tetragonal Rh4Cu [I4/m, No. 87] | LDA (VWN) | density of states N(E) averaged over approximately EF ± 0.4 eV: 1.299 states/eV per atom
monoclinic ZrMoSe4 [C2/m, No. 12] | LDA | density of states N(E) averaged over approximately EF ± 0.2 eV: 0.829 states/eV per atom | highest spin magnetic moment among all atomic sites: 0.000 μB
Sc5In3N8 [Pmmm] | AM05 (remark: doubtful: it includes the strain energy of another functional's geometry) | E_form: -1.32 eV/atom
hexagonal Ti2Sn [P6_3/mmc, No. 194], pressure: 12 GPa | LDA (remark: without LO-TO splitting) | highest optical phonon frequency at Γ: 331 cm-1
rhombohedral ZnIn4P4Se [R3m, No. 160] | r2SCAN | electron effective mass m*: 0.08 m0
tetragonal LaOs2Al2B [P4/mmm, No. 123] | PET-OMat-S (machine-learned potential) | isotropic shear modulus μ (Hill approximation): 97.86 GPa | Hill Young's modulus EH: 239.3 GPa | C11: 363.2 GPa | C12: 76.38 GPa | C13: 52.05 GPa | C33: 239.1 GPa
NaTlS [P3m1] | r2SCAN | E_form: -0.81 eV/atom
3R-MoS2 [R3m, No. 160], under uniaxial strain of +1.5% in the [11-20] direction | SevenNet-0+D3(BJ) (machine-learned potential) | cell volume per atom: 17.2 Å^3/atom [experiment: unstrained MoS2 (R3m): volume = 17.73 Å³/atom (diffraction)]
C54 TiSi2 [Fddd, No. 70], under uniaxial strain of +1.2% in the [100] direction | PBEsol | cell volume per atom: 13.9 Å^3/atom [experiment: unstrained TiSi2 (Fddd): volume = 14.14 Å³/atom (diffraction)]
orthorhombic BeHg2Te3 [Cmc2_1, No. 36] | r2SCAN | minimum optical phonon frequency ω_min at the Γ point (imaginary modes negative): 22.20 cm-1
rhombohedral CaInSeS [R3m, No. 160], at the lattice parameters of CaYSeS | HSE12s | minimum optical phonon frequency ω_min at the Γ point (imaginary modes negative): 87.91 cm-1
tetragonal Ti4WC4 [I4/m, No. 87] | r2SCAN (remark: without LO-TO splitting) | highest optical phonon frequency at Γ: 704 cm-1
rhombohedral Mg2LuNbO6 [R3, No. 146] | LDA | calculated minimum direct energy gap: 3.749 eV
Ba2AuCuAs2 [Amm2] | HSEsol | cell volume per atom: 25.6 Å^3/atom
monoclinic Ga2Al4N3As3 [Cm, No. 8], under uniaxial strain of +1.6% in the [100] direction | PET-MAD-S 1.6 (machine-learned potential) (remark: doubtful: this method may have relaxed the cell to another structure than the given one) | minimum optical phonon frequency ω_min at the Γ point (imaginary modes negative): 54.52 cm-1
K3InI4 [I4/mmm], +2% uniaxial strain along [100] | r2SCAN | unit cell dimension c: 14.13 angstrom | D_calc: 3.428 g cm⁻³ | avg. NN distance rNN: 3.520 angstrom | minimum first-shell distance around In: 3.517 angstrom | distance from In to its farthest first-shell neighbor: 3.600 angstrom | mean transverse strain ε_trans: -0.201 %